{"formula": "Ag1 Cr2 S4", "sg": "C2/m", "case": "(001) surface plane, slab thickness = 15.8 Å", "xc": "HSE06", "remark": "doubtful: it includes the strain energy of another functional's geometry", "surface energy per unit area [J/m²]": 1.04}
{"formula": "Mo2 O9 Zn3", "sg": "P21/m", "case": "substitutional lead on the molybdenum site (Pb_Mo) (site 2 of 2), 1 out of 4", "xc": "HSE06", "remark": "doubtful", "theoretical widest band gap in the vicinity of the Fermi level [eV]": 1.070}
{"formula": "Cu1 F1 Se1 Sr1", "sg": "P4/nmm", "xc": "GW (G0W0@PBEsol)", "theoretical bandgap [eV]": 2.11, "measured": "Cu1 F1 Se1 Sr1 (P4/nmm): optical gap = 2.8 eV (at an unstated temperature, by optical transmission, on a film)"}
{"formula": "Ge3 Sn1 Y3", "sg": "Cmcm", "xc": "r2SCAN", "average DOS within approximately ±0.4 eV of the Fermi level [states/eV per atom]": 0.307, "ΔE_mix vs. Cmcm Y3Ge4 and Cmcm Y3Sn4 [meV atom⁻¹]": -28.01}
{"formula": "Co2Pt2Cu", "sg": "Imm2", "xc": "r2SCAN", "average DOS within approximately ±0.2 eV of the Fermi level [states/eV per atom]": 0.727, "spin polarisation of the electronic states near the Fermi level [%]": -57.08, "largest atomic spin magnetic moment [μ_B]": 2.103}
{"formula": "Al2PAs", "sg": "Pca21", "case": "(100) surface, 3.4 Å film", "xc": "PBEsol", "electron affinity χ [eV]": 3.87}
{"formula": "Ni3 Pt2 Si2", "sg": "C2/m", "xc": "r2SCAN+rVV10", "remark": "doubtful: it includes the strain energy of another functional's geometry", "heat of formation [eV/atom]": -0.52}
{"formula": "Ga1 La2 Ni2", "sg": "Cmmm", "xc": "HSE06", "average DOS within approximately ±0.2 eV of the Fermi level [states/eV per atom]": 0.550}